First-principles data

- Sr2RuSnO6 (I4/m, #87), +2.4% uniaxial strain along [100]: PBE (remark: not the ground state) lattice constant c 8.150 Å, ρ 6.113 g/cc, mean distance to the closest neighbouring atom 2.135 Å, shortest O–neighbor distance in the first coordination shell 1.969 Å, maximum first-shell bond length around oxygen 2.106 Å, mean lateral strain ε_lat -0.661 %
- Pb2HfZrO6 (P4mm, #99), +1% biaxial strain in the (100) plane: PBEsol lattice constant c 17.05 Å, ρ 8.965 g/cc, mean distance to the closest neighbouring atom 2.134 Å, shortest Pb–neighbor distance in the first coordination shell 2.540 Å, maximum first-shell bond length around lead 2.559 Å, strain along the (100) plane normal -0.647 %
- Fe5Ni (R-3m), -1.6% biaxial strain in the (11-20) plane: PBE lattice constant c 18.67 Å, ρ 6.851 g/cc, mean distance to the closest neighbouring atom 2.350 Å, shortest Ni–neighbor distance in the first coordination shell 2.359 Å, maximum first-shell bond length around nickel 2.389 Å, strain along the (11-20) plane normal 2.315 %
- lonsdaleite germanium, -2.4% biaxial strain in the (10-10) plane: PBEsol lattice constant c 6.448 Å, ρ 5.434 g/cc, mean distance to the closest neighbouring atom 2.429 Å, shortest Ge–neighbor distance in the first coordination shell 2.429 Å, maximum first-shell bond length around germanium 2.448 Å, strain along the (10-10) plane normal 1.404 % [observed: Ge (P63/mmc): a = 3.986, c = 6.577 Å (nanostructure, synchrotron X-ray diffraction); unstrained Ge (diamond, Fd-3m): density = 5.35 g/cm³ (293 K)]
- Ag2CoGeO4 (P-3m1, #164), +2% biaxial strain in the (10-10) plane: PBE+D3(BJ) lattice constant c 14.84 Å, ρ 6.438 g/cc, mean distance to the closest neighbouring atom 2.009 Å, shortest Co–neighbor distance in the first coordination shell 1.896 Å, maximum first-shell bond length around cobalt 1.915 Å, strain along the (10-10) plane normal -0.754 %
- Sr2HfTiO6 (P4/mmm, #123), +0.5% uniaxial strain along [100]: r2SCAN lattice constant c 4.027 Å, ρ 6.383 g/cc, mean distance to the closest neighbouring atom 2.146 Å, shortest O–neighbor distance in the first coordination shell 1.953 Å, maximum first-shell bond length around oxygen 2.056 Å, mean lateral strain ε_lat -0.124 %
- cinnabar (mercuric sulfide): PBE+D3(BJ) lattice constant c 9.507 Å, ρ 8.245 g/cc, mean distance to the closest neighbouring atom 2.424 Å [observed: a = 4.14, c = 9.49 Å (cinnabar), density = 8.09 g/cm³ (cinnabar)]
- Ba2TiSi2O8 (P4bm), -0.75% biaxial strain in the (100) plane: LDA lattice constant c 5.071 Å, ρ 4.637 g/cc, mean distance to the closest neighbouring atom 1.777 Å, shortest Si–neighbor distance in the first coordination shell 1.587 Å, maximum first-shell bond length around silicon 1.654 Å, strain along the (100) plane normal 0.604 % [observed: unstrained Ba2TiSi2O8 (fresnoite, P4bm): a = 8.542, c = 5.22 Å (ceramic, 298 K, Rietveld powder XRD), density = 4.45 g/cm³ (single crystal, synthetic)]